Calculated properties

| Formula | Symmetry | System | expt. | Theory | Remark | Work function φ [eV] |
|---|---|---|---|---|---|---|
| Cu(110) under 1.5% of biaxial tension | - | - | - | RPBE | - | 4.22 |
| orthorhombic HfSi(201) | Pnma, no. 62 | outer planes as cut: HfSi/Si/Si/HfSi at depths of 0.0/0.6/0.9/1.6 Å, axes: 6.9 × 3.8 × 5.2 Å | - | rev-vdW-DF2 | not checked against measurements | 4.20 |
| cubic Mo | Im3̄m, no. 229 | (7 7 2̄) facet, vicinal to (110), no surface reconstruction | - | RPBE on rescaled PBEsol geometries | not checked against measurements | 4.12 |
| Mn/Ru(0001) surface alloy with 0.25 ML Mn in the top layer | - | - | - | r2SCAN+rVV10 | the added element's arrangement is assumed | 4.92 |
| Ir | Fm-3m | (111) surface, unreconstructed | Ir (fcc, Fm-3m): work function 5.79 eV ((111) face, field emission) | RPBE on rescaled PBEsol geometries | not checked against measurements | 5.35 |
| Ge/W(110) surface alloy with 0.25 ML Ge in the top layer | - | - | - | RPBE | the added element's arrangement is assumed | 4.45 |
| cubic NiAl(501) | Pm3̄m, no. 221 | unreconstructed stepped surface with Al-terminated (100) terraces, edge termination ranked second in stability by PBEsol at midpoint chemical potentials, minimum coordination number 6 (on Al), Al-enriched by 0.5 atoms per period vs. bulk and terraces | NiAl (Pm-3m): work function 4.8 eV (single crystal, (110) face) | r2SCAN+rVV10 on rescaled PBEsol geometries | not checked against measurements | 4.16 |
| orthorhombic Ni₂Si(110) | Pnma, no. 62 | outer planes as cut: Ni/Ni/Si/Si at depths of 0.0/0.4/0.5/0.7 Å, axes: 5.0 × 3.7 × 7.0 Å | Ni2Si (Pnma): work function 4.94 eV | RPBE//rev-vdW-DF2 | not checked against measurements | 4.64 |
| Pt/Rh(111) surface alloy with 0.25 ML Pt in the top layer | - | - | - | r2SCAN+rVV10 | the slab's magnetism may be an artefact; the added element's arrangement is assumed | 5.33 |
| TiN(111) with NH adsorbed at 100% of the lattice positions that the next N atoms would occupy | - | - | - | r2SCAN on r2SCAN+rVV10 geometries | an idealized termination | 2.43 |